Computed values

r2SCAN run on Ta4InGeN2 [P-6m2] finished: e-ph resistivity at 300 K (I ∥ ab) = 51.35 μΩ cm, phonon contribution to the c-axis resistivity at 300 K = 198.3 μΩ cm, electron-phonon coupling constant λ = 1.308, 300 K electron mean free path = 2.119 nm
HSE06 run on CsKH2I4 [I422], at a pressure of 1 GPa (remark: without LO-TO splitting) finished: highest-frequency Γ mode without LO–TO splitting = 719 cm^-1
PBEsol run on SrCaBeP2 [Cmc21] finished: reciprocal of the direction-averaged inverse hole effective mass = 0.395 m₀, modulus of rigidity (Hill average) = 36.72 GPa, VRH Young's modulus = 91.21 GPa, Poisson's ratio (Hill) = 0.242, longitudinal wave velocity of the polycrystalline aggregate = 5.881 km s⁻¹
LDA+U run on LiNbO3-type MgTiO3 [R3c] finished: V/N = 10 Å3/atom; vs observed: MgTiO3 (R-3): volume 10.26 Å³/atom (diffraction)
r2SCAN run on CuInGeS4 [I-4], +3% biaxial strain in the (100) plane finished: cell parameter along the c axis = 10.39 Å, density = 3.909 g/cm³, ⟨dNN⟩ = 2.290 Å, minimum distance from S to its nearest neighbors = 2.243 Å, maximum first-shell S–neighbour separation r_max = 2.501 Å, out-of-plane strain normal to (100) = -3.139 %; vs observed: unstrained CuInGeS4 (tetragonal): density 4.09 g/cm³ (calculated from lattice parameters, X-ray)
r2SCAN run on Li3InAl2Se6 [I-4] finished: CBM effective mass = 0.34 m₀
r2SCAN run on Sc2NbPt6Ni3 [C2/m] finished: density of electronic states g(E) within roughly 0.4 eV on either side of the Fermi level = 0.480 states/eV per atom, maximum phonon frequency at Γ (simulation cell) = 276.2 cm^-1, mixing energy relative to ScPt2Ni and NbPt2Ni in the P4/mmm structure = -65.46 meV/atom
PET-OMAD-S (machine-learned potential) run on MgGe2S2Se [I4/mmm] finished: ΔEf = -0.6 eV per atom
mBEEF run on RbMgBi [P4/nmm], -2.25% equibiaxial strain in (110), other strain components zero finished: strain energy Es = 6.157 meV/atom, average in-plane normal stress (+ tensile, − compressive) = -1.229 GPa
PET-MAD-S 1.6 (machine-learned potential) run on InGaBi2 [P3m1] (remark: without LO-TO splitting) finished: highest-frequency Γ mode without LO–TO splitting = 184 cm^-1
PBEsol+D3(BJ) run on NaLiZnSiSe4 [Pc] finished: V/N = 23 Å3/atom
r2SCAN run on CaSr3Zn2 [P4mm] finished: resistivity ρ at 300 K = 27 μΩ cm
GW (G₀W₀@HSE06) run on LiGaSeS [I212121], +0.75% (001) biaxial strain finished: calculated minimum vertical band gap = 4.453 eV
r2SCAN+SOC run on Cd2Zn3Te5 [I-4m2], +2.4% shear deformation between [100] and [001] finished: calculated bandgap energy = 1.1 eV; vs observed: Cd0.4Zn0.6Te (alloy, zinc blende, F-43m): optical gap 1.7 eV (film, direct; thermally evaporated, annealed at 400 C in Ar, UV-VIS-NIR spectroscopy)
optB88-vdW run on Sr2SeH2 [I4/mmm], +6.75% shear strain between [110] and [001] finished: strain energy Es = 5.279 meV/atom, shear stress = 1.265 GPa
BEEF-vdW run on LuInGa [P-6m2] finished: ΔEf = -0.3 eV per atom
PBEsol run on TaNb5 [C2/m] finished: density of electronic states g(E) within roughly 0.2 eV on either side of the Fermi level = 1.443 states/eV per atom, modulus of rigidity (Hill average) = 38.07 GPa, VRH Young's modulus = 106.9 GPa, Poisson's ratio (Hill) = 0.404, longitudinal wave velocity of the polycrystalline aggregate = 4.825 km s⁻¹, polycrystalline shear wave velocity = 1.934 km s⁻¹
PBEsol run on Ba2RuRhGe2 [P-4m2], +0.5% uniaxial strain parallel to [100] finished: min. optical phonon freq. at Γ (imag. as negative) = 72.03 cm^-1
r2SCAN run on Mn3Fe [Pm-3m] finished: density = 8.884 g/cm³, ⟨dNN⟩ = 2.443 Å, cell parameter a = 3.455 Å, ⟨dNN⟩ (Fe site, 12-fold coordination) = 2.443 Å
LDA (VWN) run on wurtzite InN [P63mc], +1.5% uniaxial strain along [1-100] finished: calculated bandgap energy = 0.0 eV; vs observed: unstrained InN (P63mc): band gap 0.7 eV (300 K, direct)
MVS run on MgHg2Zn2Se5 [Imm2] finished: calculated bandgap energy = 1.6 eV
HSE06 run on Zn2Hg2Se2STe [Pm] finished: ΔEf = -0.5 eV per atom
DD-RSH-CAM run on MgZnSe2 [P-4m2] finished: calculated minimum vertical band gap = 3.430 eV
rVV10 run on KLi2Bi [Pmmn] finished: calculated bandgap energy = 0.3 eV
r2SCAN run on AgBC4N4 [P-43m], -2% uniaxial strain parallel to [001] finished: total (electronic + ionic) dielectric constant = 3
r2SCAN+D3(BJ) run on ScVO4 [Cmcm] (remark: without LO-TO splitting) finished: highest-frequency Γ mode without LO–TO splitting = 943 cm^-1; vs observed: ScVO4 (I41/a): highest zone-centre phonon 826.1 cm⁻¹ (powder, Raman)
PET-MAD-S 1.6 (machine-learned potential) run on Hf5Au [Cmmm] (remark: doubtful: it relaxed to a cell whose proportions differ from the given one's by over 8%) finished: bulk modulus K = 115 GPa
MACE-MPA-0 (machine-learned potential) run on NbRuIrCu [Pmmm] finished: bulk modulus K = 288 GPa
PET-MAD-S 1.6 (machine-learned potential) run on InGaSb2 [Pmm2] finished: ΔEf = 0.0 eV per atom
HLE17 run on KInW2O8 [P-3m1] (remark: doubtful) finished: reciprocal of the direction-averaged inverse hole effective mass = 3.448 m₀
PBEsol run on Heusler MnRh2Ge [Fm-3m] finished: total magnetic moment per atom = 1.2 Bohr magnetons per atom; vs observed: saturation moment per atom 1.155 μB (saturation magnetisation)
r2SCAN run on ScVB4 [P6/mmm] finished: V/N = 9 Å3/atom